Calculated properties

Ni4YGeSi (Pnma) was studied in GGA-PBE, where its lattice parameter a equals 11.26 Å, its unit-cell edge length b equals 3.973 Å and its unit cell dimension c equals 8.608 Å.
ordered Ge0.5625Si0.4375 (Pm) was studied in GGA-PBEsol, where its lattice parameter a equals 6.803 Å, its unit-cell edge length b equals 3.937 Å, its unit cell dimension c equals 12.90 Å, its crystallographic density Dx equals 4.086 g/cm^3, its mean nearest-neighbour (NN) spacing equals 2.390 Å and its conventional unit cell angle β equals 90.02 degrees.
Within GGA-PBE, Cu5Ni2 (C2/m) (-2% biaxial strain in the (001) plane) is found to have a lattice parameter a of 7.848 Å, a unit-cell edge length b of 3.537 Å, a unit cell dimension c of 5.838 Å, a crystallographic density Dx of 9.025 g/cm^3, a mean nearest-neighbour (NN) spacing of 2.491 Å and a minimum distance from Ni to its nearest neighbors of 2.487 Å.
Y3LaN4 (Cmmm) (+2% biaxial strain in the (001) plane) was studied in GGA-PBEsol, where its lattice parameter a equals 7.168 Å, its unit-cell edge length b equals 10.12 Å, its unit cell dimension c equals 3.464 Å, its crystallographic density Dx equals 6.103 g/cm^3, its mean nearest-neighbour (NN) spacing equals 2.478 Å and its minimum distance from N to its nearest neighbors equals 2.435 Å.
Sn2CuAg5 (Pmm2) (-1.5% uniaxial strain along [100]) was studied in GGA-PBEsol, where its lattice parameter a equals 4.641 Å, its unit-cell edge length b equals 5.844 Å, its unit cell dimension c equals 5.137 Å, its crystallographic density Dx equals 10.02 g/cm^3, its mean nearest-neighbour (NN) spacing equals 2.858 Å and its minimum distance from Cu to its nearest neighbors equals 2.847 Å.
Ni6FeMn (P4/mmm) (+1% biaxial strain in the (001) plane) was studied in GGA-PBE, where its lattice parameter a equals 3.595 Å, its unit cell dimension c equals 7.028 Å, its crystallographic density Dx equals 8.464 g/cm^3, its mean nearest-neighbour (NN) spacing equals 2.503 Å, its minimum distance from Ni to its nearest neighbors equals 2.492 Å and its maximum first-shell bond length around nickel equals 2.542 Å.
Within GGA-PBEsol, In2CTe (R3m) (+1% biaxial strain in the (0001) plane) is found to have a lattice parameter a of 3.987 Å, a unit cell dimension c of 21.58 Å, a crystallographic density Dx of 6.193 g/cm^3, a mean nearest-neighbour (NN) spacing of 2.369 Å, a minimum distance from In to its nearest neighbors of 2.173 Å and a maximum first-shell bond length around indium of 2.326 Å.
Within GGA-PBEsol, AlGaO3 (Cm) (-4.5% biaxial strain in the (001) plane) is found to have a lattice parameter a of 11.50 Å, a unit-cell edge length b of 2.849 Å, a unit cell dimension c of 5.949 Å, a crystallographic density Dx of 5.087 g/cm^3, a mean nearest-neighbour (NN) spacing of 1.817 Å and a minimum distance from Ga to its nearest neighbors of 1.815 Å.
Within GGA-PBE, Co2DyAsP (Cmcm) is found to have a lattice parameter a of 3.935 Å, a unit-cell edge length b of 11.67 Å and a unit cell dimension c of 6.904 Å.
ZnPdSrGe2 (I-4m2) was studied in GGA-PBE, where its lattice parameter a equals 4.358 Å, its unit cell dimension c equals 10.74 Å, its crystallographic density Dx equals 6.591 g/cm^3, its mean nearest-neighbour (NN) spacing equals 2.735 Å, its minimum distance from Zn to its nearest neighbors equals 2.583 Å and its maximum first-shell bond length around zinc equals 2.583 Å.
Within GGA-PBE, Hf5CN4 (I4/mmm) is found to have a lattice parameter a of 3.218 Å, a unit cell dimension c of 22.86 Å, a crystallographic density Dx of 13.47 g/cm^3, a mean nearest-neighbour (NN) spacing of 2.271 Å, a minimum distance from N to its nearest neighbors of 2.271 Å and a maximum first-shell bond length around nitrogen of 2.310 Å.
Within GGA-PBE, NiPtV (Imm2) is found to have a lattice parameter a of 2.688 Å, a unit-cell edge length b of 3.658 Å, a unit cell dimension c of 8.021 Å, a crystallographic density Dx of 12.83 g/cm^3, a mean nearest-neighbour (NN) spacing of 2.606 Å and a minimum distance from Ni to its nearest neighbors of 2.595 Å.
TaWMo2Se8 (Cm) (+2.25% uniaxial strain along [010]) was studied in PBE+D3(BJ), where its lattice parameter a equals 25.81 Å, its unit-cell edge length b equals 3.392 Å, its unit cell dimension c equals 5.725 Å, its crystallographic density Dx equals 8.075 g/cm^3, its mean nearest-neighbour (NN) spacing equals 2.540 Å and its minimum distance from Ta to its nearest neighbors equals 2.565 Å.
HfSiC2 (P3m1) was studied in GGA-PBE, where its lattice parameter a equals 3.316 Å, its unit cell dimension c equals 16.68 Å, its crystallographic density Dx equals 7.228 g/cm^3 and its mean nearest-neighbour (NN) spacing equals 1.995 Å.
Within GGA-PBEsol, rock-salt lanthanum arsenide is found to have a lattice parameter a of 6.110 Å, a crystallographic density Dx of 6.226 g/cm^3, a mean nearest-neighbour (NN) spacing of 3.055 Å, a minimum distance from As to its nearest neighbors of 3.055 Å and a maximum first-shell bond length around arsenic of 3.055 Å. When it is measured, a = 6.13 Å (NaCl type (B1)).
Mn2CuAgP2 (Pmm2) was studied in GGA-PBEsol, where its lattice parameter a equals 3.516 Å, its unit-cell edge length b equals 3.516 Å, its unit cell dimension c equals 6.417 Å, its crystallographic density Dx equals 7.186 g/cm^3 and its mean nearest-neighbour (NN) spacing equals 2.308 Å.
Within GGA-PBEsol, fluorite-type cobalt disilicide (Fm-3m) is found to have a lattice parameter a of 5.312 Å, a crystallographic density Dx of 5.100 g/cm^3 and a mean nearest-neighbour (NN) spacing of 2.300 Å. Measurements on it find a = 5.367 Å (CaF2 type (C1), X-ray diffraction) and a density of 4.94 g/cm³ (cubic, theoretical density).
A two-dimensional crystal of TaSe2 (tantalum diselenide) was studied in GGA-PBEsol, where its lattice parameter a equals 3.422 Å, its mean nearest-neighbour (NN) spacing equals 2.587 Å, its thickness between the outermost atoms equals 3.340 Å, its minimum distance from Se to its nearest neighbors equals 2.587 Å and its maximum first-shell bond length around selenium equals 2.587 Å.
Within GGA-PBEsol, SrBiO2I (Cmcm) (-0.5% uniaxial strain along [100]) is found to have a lattice parameter a of 5.821 Å, a unit-cell edge length b of 13.43 Å, a unit cell dimension c of 5.741 Å, a crystallographic density Dx of 6.743 g/cm^3, a mean nearest-neighbour (NN) spacing of 2.527 Å and a minimum distance from Sr to its nearest neighbors of 2.463 Å. Experimentally, SrBiO2I (Cmcm) has a = 5.872, b = 13.534, c = 5.736 Å (diffraction, on the paper's own axes).
Al2BiScO6 (I-42m) (at 2.5 GPa) was studied in LDA, where its lattice parameter a equals 5.118 Å, its unit cell dimension c equals 7.381 Å, its crystallographic density Dx equals 6.939 g/cm^3, its mean nearest-neighbour (NN) spacing equals 1.945 Å, its minimum distance from O to its nearest neighbors equals 1.845 Å and its maximum first-shell bond length around oxygen equals 1.879 Å.
In5Ni2Zr2Hf2 (P2/m) was studied in GGA-PBE, where its lattice parameter a equals 7.531 Å, its unit-cell edge length b equals 3.312 Å, its unit cell dimension c equals 9.030 Å and its conventional unit cell angle β equals 95.10 degrees.
Within GGA-PBEsol, AlInScN3 (Cm) (-1.2% biaxial strain in the (001) plane) is found to have a lattice parameter a of 15.97 Å, a unit-cell edge length b of 3.074 Å, a unit cell dimension c of 5.519 Å, a crystallographic density Dx of 5.912 g/cm^3, a mean nearest-neighbour (NN) spacing of 2.095 Å and a minimum distance from N to its nearest neighbors of 1.998 Å.
Within GGA-PBEsol, θ-CuGa2 is found to have a lattice parameter a of 4.106 Å, a unit cell dimension c of 2.859 Å, a crystallographic density Dx of 6.993 g/cm^3 and a mean nearest-neighbour (NN) spacing of 2.502 Å. When it is measured, a = 2.83, c = 5.84 Å (tetragonal, cell with 3 atoms).
Within GGA-PBE, MoWO6 (P4mm) is found to have a lattice parameter a of 5.314 Å, a crystallographic density Dx of 5.382 g/cm^3 and a mean nearest-neighbour (NN) spacing of 1.815 Å.
Within GGA-PBEsol, Zn2MgO3 (P3m1) (at 8 GPa) is found to have a lattice parameter a of 3.177 Å, a unit cell dimension c of 7.724 Å, a crystallographic density Dx of 4.995 g/cm^3, a mean nearest-neighbour (NN) spacing of 1.937 Å, a minimum distance from Mg to its nearest neighbors of 1.929 Å and a maximum first-shell bond length around magnesium of 1.939 Å.
VZn4Li3O8 (C2/m) was studied in PBE+U, where its lattice parameter a equals 10.22 Å, its unit-cell edge length b equals 6.102 Å, its unit cell dimension c equals 6.095 Å and its conventional unit cell angle β equals 125.4 degrees.
MoAg6 (Fm-3m) (-0.5% uniaxial strain along [111]) was studied in GGA-PBEsol, where its lattice parameter a equals 8.046 Å, its crystallographic density Dx equals 9.475 g/cm^3, its mean nearest-neighbour (NN) spacing equals 2.838 Å, its minimum distance from Ag to its nearest neighbors equals 2.838 Å, its maximum first-shell bond length around silver equals 2.851 Å and its average strain perpendicular to the loading direction equals 0.186 %.
Sn4Ni3Co3TeS3 (Cm) (-0.8% uniaxial strain along [010]) was studied in GGA-PBEsol, where its lattice parameter a equals 9.520 Å, its unit-cell edge length b equals 5.321 Å, its unit cell dimension c equals 9.333 Å, its crystallographic density Dx equals 7.829 g/cm^3, its mean nearest-neighbour (NN) spacing equals 2.314 Å and its minimum distance from Sn to its nearest neighbors equals 2.634 Å.
Ge2Ga2Te5 (P-3m1) was studied in rev-vdW-DF2, where its lattice parameter a equals 4.121 Å, its unit cell dimension c equals 16.62 Å, its crystallographic density Dx equals 6.269 g/cm^3 and its mean nearest-neighbour (NN) spacing equals 2.841 Å.
Within GGA-PBEsol, CoMnBe2 (Fm-3m) is found to have a lattice parameter a of 5.248 Å, a crystallographic density Dx of 6.061 g/cm^3 and a mean nearest-neighbour (NN) spacing of 2.272 Å.
NiCoK2F6 (P4/mmm) (+1% biaxial strain in the (001) plane) was studied in GGA-PBEsol (remark: doubtful: the cell may not be fully relaxed), where its lattice parameter a equals 4.033 Å.
hexagonal pentatantalum trisilicide (P63/mcm) (+1% biaxial strain in the (0001) plane) was studied in GGA-PBE, where its lattice parameter a equals 7.601 Å, its unit cell dimension c equals 5.246 Å, its crystallographic density Dx equals 12.51 g/cm^3, its mean nearest-neighbour (NN) spacing equals 2.625 Å, its minimum distance from Si to its nearest neighbors equals 2.626 Å and its maximum first-shell bond length around silicon equals 3.072 Å. Measurements on unstrained Ta5Si3 (D8_8, P63/mcm) find a = 7.47, c = 5.23 Å. Measurements on unstrained Ta5Si3 (hexagonal, P63/mcm) find a density of 13060 kg/m³.